DFT results

At the r²SCAN+U level, B6LaMnO18Sr6 (P-1, no. 2) shows a calculated bandgap energy of 1.6 eV. Measurements on Y3Ga5O12 (Ia-3d) find an optical gap of 5.5 eV (295 K, absorption onset). According to DFT-HSE06, yttrium gallium garnet (Y3Ga5O12) (Ia-3d, no. 230) has a calculated bandgap energy of 5.3 eV. According to QSGW, As2Au3Rb3 (R-3m, no. 166) has a calculated bandgap energy of 2.5 eV. At the HSEsol level, CuGa3As2Te2 (P-4m2) shows a calculated bandgap energy of 0.9 eV. According to DFT-r2SCAN, Ag5In4K2 (Fmmm, no. 69) has a calculated bandgap energy of 0.0 eV. At the DFT-HSE06 level, holmium arsenate (HoAsO4) (I41/amd, no. 141) (remark: 4f levels left out) shows a calculated bandgap energy of 6.1 eV. According to DFT-HSE06, As2CaP (P-1, no. 2) has a calculated bandgap energy of 0.3 eV. According to G0W0 with spin-orbit coupling, AgInSeTe (I212121, no. 24) has a calculated bandgap energy of 0.8 eV. At the evGW0 level, KGaTe2 (I-42d) shows a calculated bandgap energy of 2.7 eV. At the DFT-r2SCAN level, Sc3P2Te (Immm) shows a calculated bandgap energy of 0.0 eV. At the DFT-HSE06 level, Ag2S2SiTe2Zn (C2, no. 5) shows a calculated bandgap energy of 1.6 eV. At the DFT-HSE06 level, MgSe4Zn3 (I-42m, no. 121) shows a calculated bandgap energy of 2.6 eV. According to DFT-r2SCAN, Fe2Se2Tl (Cmcm, no. 63) has a calculated bandgap energy of 0.2 eV. According to DFT-r2SCAN, As2NiZr3 (Pnma, no. 62) has a calculated bandgap energy of 0.0 eV. According to DFT-r2SCAN, Ir2ScSi2 (I4/mmm, no. 139) has a calculated bandgap energy of 0.0 eV. At the r²SCAN+rVV10 level, GeLa5Te4 (I4/m, no. 87) shows a calculated bandgap energy of 0.0 eV. According to DFT-HSE06, LiSO3F (C2/m) has a calculated bandgap energy of 8.2 eV. At the DFT-HSE06 level, wurtzite-stannite Cu2MgSe4Si shows a calculated bandgap energy of 2.1 eV. At the r²SCAN+rVV10 level, Cu3Se2TaTe2 (Cmm2, no. 35) shows a calculated bandgap energy of 1.3 eV. At the DFT-HSE06 level, O6SbTiY (P312, no. 149) shows a calculated bandgap energy of 4.6 eV. At the HSEsol level, Ag3SnTe3 (P21/c, no. 14) shows a calculated bandgap energy of 0.9 eV. According to DFT-HSE06, CdPSbSn (I212121, no. 24) has a calculated bandgap energy of 0.3 eV. At the r²SCAN+U level, Li4Mn3O8 (R-3m, no. 166) shows a calculated bandgap energy of 2.0 eV. At the r²SCAN+rVV10 level, AsBi3In4 (Pm-3m, no. 221) shows a calculated bandgap energy of 0.0 eV. At the DD-r²SCANH with spin-orbit coupling level, BO2ScSe (Cmc21, no. 36) shows a calculated bandgap energy of 3.2 eV. According to revTPSS, FeCo5Ga2 (P4/mmm) has a calculated bandgap energy of 0.0 eV. At the TASK level, GaMg2N4Sb (Pmn21, no. 31) shows a calculated bandgap energy of 2.6 eV. In experiments on Al0.25Ga0.75N (alloy, amorphous), the optical gap is 4.1 eV (film, from transmission cutoff near 300 nm, UV-visible transmission). According to DD-RSH-CAM with spin-orbit coupling, AlGa3N4 (Pm, no. 6) has a calculated bandgap energy of 4.2 eV. According to r²SCAN+rVV10, AlFO4Sr3 (I4/mcm, no. 140) has a calculated bandgap energy of 5.1 eV. At the DFT-HSE06 level, Ca3NbO6 (Cmc21) shows a calculated bandgap energy of 2.3 eV. According to DFT-HSE06, sodium octahydrotriborate (NaB3H8) (Pmmn, no. 59) has a calculated bandgap energy of 6.1 eV. According to DFT-HSE06, As3SbTe6 (P21/m, no. 11) has a calculated bandgap energy of 0.7 eV.